Simulation summary

Formula	Symmetry	Theory	Result	measured
Sr$_2$PbSe$_2$S	Imm2	r²SCAN+rVV10	mass density 5.45 g/cm^3; E$_{coh}$ per atom 4.41 eV/atom	-
Pa$_{14}$Ni$_8$Cu$_{42}$Al intermetallic	P$\bar{6}$	DFT (r2SCAN)	mass density 10.98 g/cm^3; E$_{compound}$ − E$_{competing}$ phases 23 meV atom⁻¹; E$_{coh}$ per atom 4.63 eV/atom; DOS(E$_F$) 0.73 per eV per atom	-
calcium silicon nitride	Pna2$_1$	hybrid DFT (HSE06)	calculated E$_g$ 4.87 eV	CaSiN2 (orthorhombic, Pbca): optical gap 4.16 eV (powder, diffuse reflection spectrum)
calcium nitride hydride	Fd$\bar{3}$m	DFT (r2SCAN)	V/N 15.9 A^3/atom	volume 16.28 Å³/atom (293 K, diffraction)